{"formula": "hexagonal Li3Sb", "sg": "P63/mmc", "case": "neutral O interstitial, 24-atom cell, Sb-rich", "xc": "WC", "remark": "doubtful: it includes the strain energy of another functional's geometry", "defect formation energy [eV]": -2.42}
{"formula": "geversite (PtSb2)", "xc": "rev-vdW-DF2", "density of states within about 0.4 eV of the Fermi level [states/eV per atom]": 0.164}
{"formula": "WRu", "sg": "R-3m", "xc": "PBEsol", "lattice constant a [Å]": 2.748, "lattice constant c [Å]": 13.39, "density [g/cm³]": 16.21, "mean distance to the nearest neighbour [Å]": 2.738, "shortest distance between two atoms [Å]": 2.738}
{"formula": "4H-Si", "sg": "P63/mmc", "xc": "MACE-MPA-0 (machine-learned potential)", "volume [Å³ per atom]": 20.5, "measured": "Si (Fd-3m): volume 20.02 Å³/atom (diffraction)"}